TaCoNi2 (No. 38), +1.5% biaxial strain in the (001) plane
functional: PBEsol
volume: 11.9 Å³/atom

W5Se2 (No. 139)
functional: rev-vdW-DF2
volume: 17.4 Å³/atom

C18H12N4 (No. 2)
functional: rVV10
volume: 10.5 Å³/atom
experimental value: volume = 11.19 Å³/atom (295 K, diffraction)

Ba2CoAuN (No. 123)
functional: r2SCAN
volume: 23.4 Å³/atom

PuAl3 (Pm-3m)
functional: LDA
volume: 18.1 Å³/atom

Pb4GeS5 (No. 79), -2.4% biaxial strain in the (001) plane
functional: r2SCAN+rVV10
volume: 24.1 Å³/atom

MgCdHg2Se4 (No. 160), R3m order with 20% unlike pairs
functional: HSE06
volume: 28.6 Å³/atom

α-MoB2 (P6/mmm)
functional: WC
volume: 8.7 Å³/atom
experimental value: volume = 8.14 Å³/atom (diffraction)